Computed values

Experiment gives BaZrO3 (Pm-3m) a volume of 14.73 Å³/atom (diffraction). According to PBEsol, BZO (BaZrO3) (R-3, No. 148) has a cell volume per atom of 16.0 Å³ per atom.
At the HSE06 level, TiCo5S6 (P-31m) shows an E_form of -0.40 eV atom⁻¹.
According to PBEsol, Ga4In2AuAgLa2 (C2, No. 5) (under biaxial strain of -1.6% in the (001) plane) has a N(E) within ~0.2 eV of EF of 0.309 states/eV per atom, an E(ε) − E(0) of 5.529 meV atom⁻¹ and an avg. in-plane stress (+ = tension) of -2.642 GPa.
At the r²SCAN+SOC level, Ru2RhNiAl4 (Pmm2) shows a cell volume per atom of 12.9 Å³ per atom.
At the AM05 level, HgLiRbTe (F-43m, No. 216) shows a lowest optical phonon frequency at Γ (imaginary shown as negative) of 37.36 1/cm.
At the r2SCAN level, Sr4Sb3AsH4 (Cm) shows an E_form of -0.73 eV atom⁻¹.
According to r2SCAN, MoKCl6 (R-3, No. 148) has a magnetization M of 0.12 Bohr magnetons per atom.
Experimentally, unstrained In2O3 (R-3c) has a volume of 12.61 Å³/atom (diffraction). At the r2SCAN level, corundum-type indium sesquioxide (R-3c, No. 167) (under biaxial strain of +0.75% in the (11-20) plane) shows a cell volume per atom of 12.9 Å³ per atom.
According to MACE-MPA-0 (machine-learned potential), Pt9Ti2Hf (P-3m1, No. 164) has a Hill shear modulus of 107.7 GPa, a Young's modulus (Voigt–Reuss–Hill average) of 282.4 GPa, a highest Γ-point phonon frequency of the simulation cell of 221.4 1/cm, an alloy formation enthalpy from the Pm-3m parent compounds TiPt3 and HfPt3 of 10.77 meV atom⁻¹, a ν_VRH of 0.311 and an aggregate compressional wave velocity VP of 4.679 km s⁻¹.
According to r²SCAN+SOC, CaCuAgIn (F-43m) has a N(E) within ~0.2 eV of EF of 0.425 states/eV per atom and an average Fermi velocity of 7.968 10⁵ m/s.
At the evGW0@PBEsol level, Li2SiS3 (Cmc21) (at 2 GPa) shows a theoretical energy band gap of 4.94 eV.
At the PBEsol level, Ag2PdY3 (P4/mmm, No. 123) (pressurized to 1.5 GPa) (remark: without LO-TO splitting) shows a highest Γ-point phonon frequency of 169 1/cm.
At the r2SCAN level, Cd2AuNi (R3m, No. 160) shows a N(E) within ~0.2 eV of EF of 0.543 states/eV per atom and an average Fermi velocity of 5.543 10⁵ m/s.
At the optPBE-vdW level, K2Li4PSb (Pmm2) shows a Debye characteristic temperature from elastic data of 269.6 K.
According to vdW-DF2, γ′-Ni3Al (Pm-3m) has a cell volume per atom of 12.1 Å³ per atom.
According to PBEsol, Ti2W4C3Si3 (P3m1, No. 156) has an E_form of -0.25 eV atom⁻¹.
According to PBEsol, La2YScO8 (Cm) (remark: doubtful) has a conduction-band effective mass of 1.64 m_e.
According to HSE06, SiSn (Pmma, No. 51) (pressurized to 8 GPa) has a cell volume per atom of 24.3 Å³ per atom.
According to r2SCAN, Ga5IrZr (P4/mmm, No. 123) has an a-axis lattice constant of 4.221 Å, a lattice parameter c of 6.684 Å, a crystal density of 8.813 g/cm^3 and a mean distance to the closest neighbouring atom of 2.623 Å.
At the PBEsol level, Ta2AlLaO8 (Cmmm, No. 65) shows a directional harmonic mean hole mass ⟨1/mh*⟩⁻¹ of 2.796 m_e.
According to LDA (VWN), Al5Nb (Cm, No. 8) has a N(E) within ~0.2 eV of EF of 0.390 states/eV per atom.
According to HSE06, AlB (R-3m, No. 166) has a N(E) within ~0.2 eV of EF of 0.173 states/eV per atom and an average Fermi velocity of 14.48 10⁵ m/s.
According to r2SCAN, BeBa2N2 (I4/mmm, No. 139) (under uniaxial strain of +0.75% in the [100] direction) (remark: doubtful) has a static dielectric constant ε0 of 36.1.
According to r²SCANh, CdMgSeTe (R3m, No. 160) has a theoretical energy band gap of 2.00 eV.
According to MACE-MPA-0 (machine-learned potential), Cd2Au4YLa5 (I4mm, No. 107) has a bulk modulus K of 57 GPa.
According to r2SCAN, GaIn2P3 (I-4m2, No. 119) (pressurized to 1 GPa) has a lowest optical phonon frequency at Γ (imaginary shown as negative) of 66.56 1/cm, an average κL at room temperature of 45.68 W/m·K, a basal-plane (⊥ c) lattice thermal conductivity at room temperature of 49.65 W/m·K and a mean phonon thermal conductivity κph at room temperature, excluding phonon-isotope scattering of 46.84 W/m·K.
As measured, unstrained Li2O (Fm-3m) has a volume of 8.23 Å³/atom (diffraction). According to WC, lithia (Li2O) (Fm-3m, No. 225) (under uniaxial strain of -1% in the [001] direction) has a cell volume per atom of 8.3 Å³ per atom.
At the PBE0 level, Mg2ZnCdHf2O8 (Imm2) shows a theoretical energy band gap of 5.41 eV.
At the HSE06 level, A15 V3Sn (Pm-3n) (+0.5% biaxial strain in the (001) plane) shows a N(E) within ~0.2 eV of EF of 0.810 states/eV per atom, an E(ε) − E(0) of 0.945 meV atom⁻¹ and an avg. in-plane stress (+ = tension) of 1.907 GPa.
According to HSE06+D3(BJ), V2Mg2I3Br5 (Cm, No. 8) (remark: not the ground state) has a cell volume per atom of 27.6 Å³ per atom.
According to optPBE-vdW, InAuMg (F-43m, No. 216) has a cell volume per atom of 23.3 Å³ per atom.
At the r2SCAN level, WVZr4N6 (C2/m, No. 12) (remark: not the ground state) shows a magnetization M of 0.21 Bohr magnetons per atom.